| compound | symmetry | case | experiment | method | remark | result |
|---|---|---|---|---|---|---|
| rhombohedral BiAlO₃ | - | uniaxial [0001] strain of +2.4%, laterally clamped | - | HSEsol | - | calculated direct band gap 4.266 eV |
| Mg₂SnSe₃ | Immm | - | - | MACE-MPA-0+D3(BJ) (machine-learned potential) | without LO-TO splitting | top zone-centre optical mode 236 1/cm |
| W2NbCrN4 | P3m1 | +2% biaxial strain in the (0001) plane | - | r²SCAN | - | volume 10 Å³ per atom |
| PtNiGeSi | Pm | pressure: 5 GPa | - | SCAN | - | volume 14 Å³ per atom |
| GeSiO₄ | Immm | - | - | SevenNet-0+D3(BJ) (machine-learned potential) | - | volume 9 Å³ per atom |
| Ge3Zn5O8 | Pm | - | - | MACE-MPA-0+D3(BJ) (machine-learned potential) | without LO-TO splitting | top zone-centre optical mode 628 1/cm |
| LiBiHfPbO₆ | F4̄3m | pressure: 9 GPa | - | HSE06 | - | calculated direct band gap 2.356 eV |
| CeNiSn | Pnma | - | - | PBE | doubtful: it includes the strain energy of another functional's geometry | total energy with respect to the P63/mmc structure -47.54 meV per atom |
| Zn₂SSe | P4̄m2 | - | - | PBEsol | - | lattice parameter along the a axis 3.888 Å; lattice parameter c 5.498 Å; mass density 4.831 g/cm3; ⟨dNN⟩ 2.360 Å; shortest center-to-vertex distance in the Se coordination polyhedron 2.425 Å; longest Se bond length in the first coordination shell 2.425 Å |
| Pb₃Ge₂Se₅ | R3̄m | pressure: 0.5 GPa | - | PET-OMat-S (machine-learned potential) | - | volume 27 Å³ per atom |
| YScInN3 | P3m1 | - | - | PET-OMat-S (machine-learned potential) | - | volume 13 Å³ per atom |
| Ti2Fe3Ga | P63/mmc | - | - | PET-OMat-S (machine-learned potential) | - | bulk modulus B 161 GPa |
| AlTaO₄ | P4̄m2 | pressure: 6 GPa | - | GW (G₀W₀@LDA) | - | calculated direct band gap 5.012 eV |
| cubic perovskite BaTiO₃ | - | - | volume = 12.89 Å³/atom (diffraction) | vdW-DF-C09 | - | volume 13 Å³ per atom |
| Ba3Cd2As4 | C2/m | +1% biaxial strain in the (100) plane | unstrained Ba3Cd2As4 (C2/m): volume = 29.56 Å³/atom (296 K, diffraction) | PBE | - | volume 31 Å³ per atom |
| GeAs2CS5 | P3m1 | - | - | rev-vdW-DF2 | - | volume 18 Å³ per atom |
| ZnCoTe2 | Pmmm | - | - | MACE-MPA-0 (machine-learned potential) | - | bulk modulus B 60 GPa |
| TaWN₂ | Imm2 | - | - | PW91 | - | electronic DOS in a window of about ±0.2 eV centered on the Fermi energy 0.356 states/eV per atom; average Fermi velocity 5.330 10⁵ m/s |
| InGa2Al3Sb6 | Pm | - | - | MACE-MPA-0 (machine-learned potential) | - | formation energy from the elements -0.2 eV atom⁻¹ |
| ScSnGeSbSe5 | P3m1 | -1% biaxial strain in the (0001) plane | - | rVV10 | - | volume 26 Å³ per atom |
| Li₆O₂ClBr | P4/mmm | - | - | LDA | without LO-TO splitting | top zone-centre optical mode 606 1/cm |
| BiSe | P6₃/mmc | - | - | PBE+D4 | doubtful: it includes the strain energy of another functional's geometry | total energy with respect to the P3̄m1 structure 168.8 meV per atom |
| wurtzite SiGe | P6₃mc | -2.4% (112̄0) biaxial strain | - | PBEsol | - | lattice parameter along the a axis 3.856 Å; lattice parameter c 6.307 Å; mass density 4.043 g/cm3; ⟨dNN⟩ 2.366 Å; shortest center-to-vertex distance in the Ge coordination polyhedron 2.366 Å; longest Ge bond length in the first coordination shell 2.385 Å |
| CdZnAsBr | R3m | - | - | PBEsol+D3 | - | volume 26 Å³ per atom |
| B2 MgAu | Pm-3m | at 4 GPa | MgAu (Pm-3m) at ambient pressure: melting point = 1423 K | PBEsol | - | electronic DOS in a window of about ±0.2 eV centered on the Fermi energy 0.262 states/eV per atom; average Fermi velocity 13.12 10⁵ m/s; Tm 1662 K |
| MgZnSe2 | R-3m | - | - | PET-OMat-S (machine-learned potential) | - | volume 20 Å³ per atom |
| Ta6PtPd | P4/mmm | - | - | PET-OMat-S (machine-learned potential) | - | single-crystal elastic constant C44 63.15 GPa |
| Sc₂GaN₃ | I4/mmm | - | - | HSEsol | - | calculated E_gap 1.5 eV |
| Ta₂O₅ | Pmmn | - | Ta2O5 (Amm2): band gap = 4.0 eV (powder, diffuse reflectance) | PBEsol0 | - | calculated E_gap 4.2 eV |
| Cd₂Ti₂P₃Cl₃ | C2/m | - | - | PBE+D3(BJ) | doubtful | ε∞ (isotropic average) 14.14; directionally averaged long-wavelength refractive index 3.760 |
| HInO₂ | Pmn2₁ | uniaxial strain ε = -1.5% along [001] | unstrained HInO2 (Pmn21): volume = 9.80 Å³/atom (diffraction) | PBEsol | - | volume 10 Å³ per atom |
| PtPd | Pm3̄m | - | - | LDA | - | volume 15 Å³ per atom |